Simulation summary

When Pb2TiSnO6 [P4mm] is calculated with GGA-PBEsol, the harmonic average of the effective mass of holes over crystal directions is 0.659 m_e.
When 4H-SiC [P63mc] is calculated with RPBE, the harmonic average of the effective mass of holes over crystal directions is 0.633 m_e. In experiments on SiC (P63mc), the hole mass is 1 m_e (4H, 300 K).
When ordered AlP0.25Sb0.75 [Pmm2] is calculated with PBE+D3, the harmonic average of the effective mass of holes over crystal directions is 0.333 m_e.
When ordered Mg0.5Zn0.5Se [P3m1] is calculated with LDA (VWN), the harmonic average of the effective mass of holes over crystal directions is 0.307 m_e.
When goethite (HFeO2) [Pnma] (+1% (010) biaxial strain) is calculated with PBEsol+U, the harmonic average of the effective mass of holes over crystal directions is 1.381 m_e and the largest single-site spin moment (m_max) is 4.167 μB. As measured, unstrained HFeO2 (Pnma) has an ordered moment of 4.45 μB (powder, for Fe, neutron diffraction).
We ran GGA-PBE on SrTiO3 [P63/mmc] (+3.6% (0001) biaxial strain) and found that its harmonic average of the effective mass of holes over crystal directions is 1.588 m_e, its elastic strain energy is 27.48 meV per atom and its average in-plane stress (σxx + σyy)/2 (tensile > 0) is 9.470 GPa.
We ran PBEsol+D3(BJ) on ordered CdI1.5Cl0.5 [R-3m] (-0.8% (0001) biaxial strain) (remark: doubtful) and found that its harmonic average of the effective mass of holes over crystal directions is 0.774 m_e.
When MgZnFe2F10 [C2] is calculated with GGA-PBEsol (remark: not the ground state; doubtful), the harmonic average of the effective mass of holes over crystal directions is 4.943 m_e.
We ran GLLB-SC on GaInN2 [P3m1] and found that its harmonic average of the effective mass of holes over crystal directions is 0.234 m_e.
We ran GGA-PBEsol on ordered In0.75Ga0.25P [R3m] (uniaxial [0001] strain of -1.5%) and found that its harmonic average of the effective mass of holes over crystal directions is 0.206 m_e, its elastic strain energy is 2.048 meV per atom and its uniaxial normal stress (compression negative) is -1.773 GPa.
When Sc2In2AlN5 [C2/m] (uniaxial [010] strain of -0.75%) is calculated with GGA-PBEsol (remark: doubtful), the harmonic average of the effective mass of holes over crystal directions is 0.604 m_e.
When GaAl2BN4 [P3m1] is calculated with SCAN, the harmonic average of the effective mass of holes over crystal directions is 0.754 m_e.
We ran WC on arsenopyrite FeAsS (shear strain of +2.25% between the [100] and [010] directions) (remark: doubtful) and found that its harmonic average of the effective mass of holes over crystal directions is 2.181 m_e.
When rutile SnO2 (+1.6% (001) biaxial strain) is calculated with GGA-PBE, the harmonic average of the effective mass of holes over crystal directions is 1.431 m_e, the elastic strain energy is 5.053 meV per atom and the average in-plane stress (σxx + σyy)/2 (tensile > 0) is 3.920 GPa.
We ran GGA-PBE on Zn2SeTe [P3m1] and found that its harmonic average of the effective mass of holes over crystal directions is 0.195 m_e, its Voigt–Reuss–Hill shear modulus is 23.44 GPa, its polycrystalline Young's modulus (Hill) is 60.48 GPa, its elastic stiffness constant C11 is 81.04 GPa and its elastic stiffness constant C12 is 34.88 GPa.
When Ca3ZnF8 [Cmmm] (-3.6% (100) biaxial strain) is calculated with GGA-PBEsol (remark: doubtful), the harmonic average of the effective mass of holes over crystal directions is 4.372 m_e.
When GeO [P4/nmm] is calculated with LDA (VWN), the harmonic average of the effective mass of holes over crystal directions is 1.145 m_e.
When Cs2LiInCl6 [P4/mmm] (+1.6% (001) biaxial strain) is calculated with GGA-PBEsol, the harmonic average of the effective mass of holes over crystal directions is 1.875 m_e, the elastic strain energy is 2.156 meV per atom and the average in-plane stress (σxx + σyy)/2 (tensile > 0) is 0.906 GPa.
When K3Sb [P63/mmc] is calculated with r²SCAN (remark: doubtful), the harmonic average of the effective mass of holes over crystal directions is 1.499 m_e.
We ran LDA on 3R-MoSe2 (-1.5% (0001) biaxial strain) and found that its harmonic average of the effective mass of holes over crystal directions is 1.058 m_e, its elastic strain energy is 6.619 meV per atom and its average in-plane stress (σxx + σyy)/2 (tensile > 0) is -3.628 GPa. When MoSe2 (P63/mmc) is measured, the hole mass is 0.6 m_e (monolayer, 80 K, micro-ARPES).
When B3Sb2As [Imm2] (+1.5% biaxial strain in the (001) plane) is calculated with GGA-PBEsol, the harmonic average of the effective mass of holes over crystal directions is 0.218 m_e, the elastic strain energy is 5.275 meV per atom and the average in-plane stress (σxx + σyy)/2 (tensile > 0) is 3.388 GPa.
We ran GGA-PBE on HfZrNi2Sn2 [R3m] (uniaxial [0001] strain of +1%) and found that its harmonic average of the effective mass of holes over crystal directions is 0.591 m_e, its elastic strain energy is 1.143 meV per atom and its uniaxial normal stress (compression negative) is 1.751 GPa.
When LaInV2O8 [I-4m2] (lattice parameters set to LaYV2O8 values) is calculated with GGA-PBE (remark: doubtful), the harmonic average of the effective mass of holes over crystal directions is 4.199 m_e.
We ran r2SCAN+rVV10 on PbSe2O5 [P21/c] (uniaxial ε_[010] = -1.5%, ε⊥ = 0) and found that its harmonic average of the effective mass of holes over crystal directions is 1.504 m_e.
When Ga2AlBP4 [P3m1] is calculated with LDA, the harmonic average of the effective mass of holes over crystal directions is 0.296 m_e.
We ran GGA-PBEsol on ordered In0.5Ga0.5S [I222] (lattice parameters set to InGaSe2 values) (remark: doubtful: the gap is so narrow that the bands may be inverted) and found that its harmonic average of the effective mass of holes over crystal directions is 0.574 m_e.
We ran GLLB-SC on α-Cs3Sb2Cl9 [P321] (-2.25% (11-20) biaxial strain) and found that its harmonic average of the effective mass of holes over crystal directions is 0.927 m_e.
We ran PBE+D3 on matlockite-type BaFI [P4/nmm] (uniaxial [100] strain of +1.6%) (remark: doubtful) and found that its harmonic average of the effective mass of holes over crystal directions is 0.909 m_e.
We ran GGA-PBEsol on LuGaO3 [P63/mmc] (shear strain of +0.75% between the [0001] and [11-20] directions) and found that its harmonic average of the effective mass of holes over crystal directions is 1.134 m_e.
We ran r²SCAN on Mg4ZrSnO8 [P2/m] (remark: doubtful) and found that its harmonic average of the effective mass of holes over crystal directions is 2.413 m_e.
We ran rev-vdW-DF2 on Sc2GeSb2Se7 [P-3m1] (+0.75% (0001) biaxial strain) (remark: doubtful) and found that its harmonic average of the effective mass of holes over crystal directions is 0.779 m_e.
We ran r²SCAN on BaNaAgSnSe4 [C2] (at 2 GPa) and found that its harmonic average of the effective mass of holes over crystal directions is 0.825 m_e.